[r²SCAN] KAu2F7 (space group No. 15): heat of formation = -1.58 eV atom⁻¹
[r2SCAN+rVV10] barium trisulfide (BaS3) (space group No. 18): calculated Eg^dir = 1.33 eV [observed: BaS3 (P-421m): optical gap 2.6 eV (give or take 0.1, at room temperature, from a Tauc plot of transmittance, on a polycrystalline film)]